Zr4CuZn (space group P4/mmm) by MACE-MPA-0 (machine-learned potential) -> modulus of rigidity (Hill average) 37.52 GPa, isotropic Young's modulus in the Voigt–Reuss–Hill (VRH) scheme 100.4 GPa, C11 150.6 GPa, C12 66.16 GPa, C13 94.98 GPa, C33 114.6 GPa
PtTaS<sub>3</sub>Se (space group P3m1) by HSE06+D3(BJ) (remark: doubtful: the cell is unstable against strain in DFT) -> modulus of rigidity (Hill average) 24.13 GPa, isotropic Young's modulus in the Voigt–Reuss–Hill (VRH) scheme 63.82 GPa, C11 143.8 GPa, C12 63.79 GPa, C13 20.10 GPa, C33 81.57 GPa
Pb<sub>8</sub>S<sub>3</sub>Se<sub>4</sub>Te (space group R3m) by PET-MAD-S 1.6 (machine-learned potential) -> modulus of rigidity (Hill average) 23.80 GPa, isotropic Young's modulus in the Voigt–Reuss–Hill (VRH) scheme 61.52 GPa, C11 79.44 GPa, C12 28.33 GPa, C13 40.15 GPa, C33 67.69 GPa
magnesium germanium nitride (MgGeN<sub>2</sub>) (space group P3m1) by PET-MAD-S 1.6 (machine-learned potential) -> modulus of rigidity (Hill average) 83.37 GPa, isotropic Young's modulus in the Voigt–Reuss–Hill (VRH) scheme 207.8 GPa, C11 260.8 GPa, C12 89.37 GPa, C13 54.42 GPa, C33 311.4 GPa
SrRh3Ga2 (space group P6/mmm) by rev-vdW-DF2 -> modulus of rigidity (Hill average) 64.05 GPa, isotropic Young's modulus in the Voigt–Reuss–Hill (VRH) scheme 165.0 GPa, C11 197.2 GPa, C12 66.01 GPa, C13 107.2 GPa, C33 227.7 GPa
Ag<sub>2</sub>La<sub>2</sub>Sr<sub>2</sub>SeS<sub>5</sub> (space group Cm) by PET-OMAD-S (machine-learned potential) -> modulus of rigidity (Hill average) 18.08 GPa, isotropic Young's modulus in the Voigt–Reuss–Hill (VRH) scheme 46.98 GPa, ω<sub>max</sub>(Γ) of the simulation cell 270.4 cm⁻¹, energy relative to the composition-weighted average of SrLaAgSe<sub>3</sub> and SrLaAgS<sub>3</sub> in their C2/m forms 8.322 meV atom⁻¹, Voigt-Reuss-Hill Poisson ratio ν<sub>VRH</sub> 0.299, isotropic aggregate V<sub>P</sub> 3.528 km s⁻¹
KVCl6 (space group R-3) by LDA -> modulus of rigidity (Hill average) 10.31 GPa, isotropic Young's modulus in the Voigt–Reuss–Hill (VRH) scheme 27.36 GPa, C11 38.73 GPa, C12 19.00 GPa, C13 18.43 GPa
delta′-niobium(III) nitride (space group P6<sub>3</sub>/mmc) by PET-OMAD-S (machine-learned potential) -> modulus of rigidity (Hill average) 171.6 GPa, isotropic Young's modulus in the Voigt–Reuss–Hill (VRH) scheme 431.0 GPa, C11 504.8 GPa, C12 194.6 GPa, C13 178.5 GPa, C33 535.0 GPa [measured: NbN (hexagonal epsilon-NbN, P63/mmc): shear modulus 200.5 GPa (ceramic, 300 K, ultrasonic interferometry); NbN (hexagonal): Young's modulus 480 GPa]
barium silicofluoride (BaSiF<sub>6</sub>) (space group Fm-3m) by PBEsol+D3 -> modulus of rigidity (Hill average) 15.12 GPa, isotropic Young's modulus in the Voigt–Reuss–Hill (VRH) scheme 41.16 GPa, C11 129.6 GPa, C12 9.20 GPa, C44 2.78 GPa
Hg<sub>4</sub>STe<sub>3</sub> (space group R3m) by Stillinger-Weber (force field) -> modulus of rigidity (Hill average) 15.88 GPa, isotropic Young's modulus in the Voigt–Reuss–Hill (VRH) scheme 42.87 GPa, C11 71.09 GPa, C12 37.57 GPa, C13 34.11 GPa, C33 73.28 GPa
BiPTe<sub>2</sub>S (space group P2/m) by PET-MAD-S 1.6+D3(BJ) (machine-learned potential) -> modulus of rigidity (Hill average) 17.91 GPa, isotropic Young's modulus in the Voigt–Reuss–Hill (VRH) scheme 45.45 GPa, Voigt-Reuss-Hill Poisson ratio ν<sub>VRH</sub> 0.269
Hf2TaSi6 (space group C222) by SevenNet-0 (machine-learned potential) -> modulus of rigidity (Hill average) 56.46 GPa, isotropic Young's modulus in the Voigt–Reuss–Hill (VRH) scheme 150.2 GPa, Voigt-Reuss-Hill Poisson ratio ν<sub>VRH</sub> 0.330, isotropic aggregate V<sub>P</sub> 5.153 km s⁻¹, polycrystalline transverse sound velocity 2.595 km s⁻¹, Θ<sub>D</sub> (elastic) 347.1 K